{"formula": "zirconium indium nitride Zr6In2N", "sg": "Fm-3m", "xc": "DFT (r2SCAN)", "remark": "the magnetic order is undecided", "maximum on-site magnetic moment [μB]": 0.06, "magnetisation μ0M [T]": 0.06, "spin polarization ratio at the Fermi energy (absolute value) [%]": 68, "energy of the lowest non-ferromagnetic order relative to the ferromagnetic state [meV per magnetic atom]": 3}
{"formula": "titanium tin nitride Ti3SnN", "sg": "Pm-3m", "xc": "DFT (r2SCAN)", "maximum on-site magnetic moment [μB]": 0.58, "magnetisation μ0M [T]": 0.45, "spin polarization ratio at the Fermi energy (absolute value) [%]": 30, "energy of the lowest non-ferromagnetic order relative to the ferromagnetic state [meV per magnetic atom]": 14}
{"formula": "Fe3Si", "sg": "Fm-3m", "xc": "DFT (r2SCAN)", "maximum on-site magnetic moment [μB]": 2.65, "magnetisation μ0M [T]": 1.72, "spin polarization ratio at the Fermi energy (absolute value) [%]": 40, "energy of the lowest non-ferromagnetic order relative to the ferromagnetic state [meV per magnetic atom]": 80, "experiment": "ordered moment 1.35 μB (DO3 ordered, for Fe, polarized neutron diffraction), saturation magnetisation 1.24 T"}
{"formula": "Ta-Ga compound Ta2Ga", "sg": "I4/mmm", "xc": "DFT (r2SCAN)", "remark": "the magnetic order is undecided", "maximum on-site magnetic moment [μB]": 0.13, "magnetisation μ0M [T]": 0.09, "spin polarization ratio at the Fermi energy (absolute value) [%]": 5, "energy of the lowest non-ferromagnetic order relative to the ferromagnetic state [meV per magnetic atom]": 1.5}
{"formula": "vanadium zinc gallium carbide V16Zn5Ga3C6", "sg": "P-6m2", "xc": "DFT (r2SCAN)", "remark": "the magnetic order is undecided", "maximum on-site magnetic moment [μB]": 0.58, "magnetisation μ0M [T]": 0.01, "spin polarization ratio at the Fermi energy (absolute value) [%]": 2, "energy of the lowest non-ferromagnetic order relative to the ferromagnetic state [meV per magnetic atom]": -3.2}
{"formula": "Sc-Ni-Bi compound Sc6Ni3Bi4", "sg": "P-4m2", "xc": "r2SCAN+rVV10", "remark": "the magnetic order is undecided", "maximum on-site magnetic moment [μB]": 0.44, "magnetisation μ0M [T]": 0.06, "spin polarization ratio at the Fermi energy (absolute value) [%]": 22, "energy of the lowest non-ferromagnetic order relative to the ferromagnetic state [meV per magnetic atom]": 0.0}